Computed values

[r2SCAN] IrTeSe in Pnma: V/N = 21.8 A^3/atom
[r²SCAN+rVV10] defect chalcopyrite HgGa₂Te₄: V/N = 31.8 A^3/atom
[r²SCAN+rVV10] Sc₂Pd₂Hg in P4mm: V/N = 18.6 A^3/atom
[r2SCAN] MgAu₈ in C2/m: V/N = 17.5 A^3/atom
[r2SCAN] Sm₂NiSb₄ in P4̄m2: V/N = 25.8 A^3/atom
[r²SCAN+D4] Cd₂ZnCl₆ in P3̄1m: V/N = 22.5 A^3/atom
[HSE06+D3] Be₂P₂Se₆ in P1̄: V/N = 20.6 A^3/atom
[r2SCAN] HgZr2TiS6 in P-3m1: V/N = 23.9 A^3/atom
[PBEsol] HfTi2B2C2 in R3m: V/N = 9.9 A^3/atom
[r2SCAN] NaAlS₂ in R3̄m: V/N = 17.8 A^3/atom
[r2SCAN] RbNbB₂O₆ in Pmn2₁: V/N = 14.1 A^3/atom; vs measured: RbNbB2O6 (Pc): volume 13.71 Å³/atom (diffraction)
[r²SCAN+rVV10] InTiSBr5 in P-1: V/N = 28.6 A^3/atom
[r2SCAN] HfSiAs in I4/mmm: V/N = 17.7 A^3/atom
[r2SCAN] Ba2Ag2O3 in C2/m: V/N = 22.7 A^3/atom
[r2SCAN] β-Li₃PO₄: V/N = 9.6 A^3/atom; vs measured: volume 9.72 Å³/atom (diffraction)
[r2SCAN] monoclinic Li₃BN₂: V/N = 9.3 A^3/atom; vs measured: Li3BN2 (P42/mnm): volume 9.45 Å³/atom (diffraction)
[r2SCAN] Nd4HfTi3O14 in R-3m: V/N = 12.8 A^3/atom
[r2SCAN] Cu₂Zn₈S₉ in P3m1: V/N = 19.0 A^3/atom
[r2SCAN] Ba2MnH7 in Imm2: V/N = 13.2 A^3/atom
[r2SCAN] Dy₃Cu₄Ge₄ in Immm: V/N = 17.3 A^3/atom; vs measured: volume 17.48 Å³/atom (diffraction)
[r²SCAN+rVV10] PaC in P4/mmm: V/N = 19.0 A^3/atom
[r2SCAN] B19 MoIr in Pmma: V/N = 14.7 A^3/atom; vs measured: volume 14.64 Å³/atom (diffraction)
[r²SCAN+rVV10] Bi₂O₃ in I4/mmm: V/N = 17.3 A^3/atom; vs measured: Bi2O3 (P-421c): volume 16.91 Å³/atom (diffraction)
[r2SCAN] Ru₂Os₂B₃ in R3m: V/N = 10.7 A^3/atom
[r2SCAN] Cd3(PO4)2 in R-3m: V/N = 11.1 A^3/atom; vs measured: Cd3(PO4)2 (Cmce): volume 12.59 Å³/atom (diffraction)
[r²SCAN+rVV10] sulvanite-type Cu₃VSe₄: V/N = 21.2 A^3/atom
[r2SCAN] Cu₇Hg₂Ga₇Cl₃₂ in P1: V/N = 25.8 A^3/atom
[r2SCAN] Ba₂Rh₃Ir in R3̄m: V/N = 20.3 A^3/atom
[r2SCAN] KCu₂Si in P6₃/mmc: V/N = 21.6 A^3/atom
[r2SCAN] ZrOsSi in P6̄2m: V/N = 15.9 A^3/atom
[r2SCAN] BiBO3 in P21/c: V/N = 12.7 A^3/atom; vs measured: volume 13.07 Å³/atom (diffraction)
[r2SCAN] RbOH in Pnma: V/N = 17.3 A^3/atom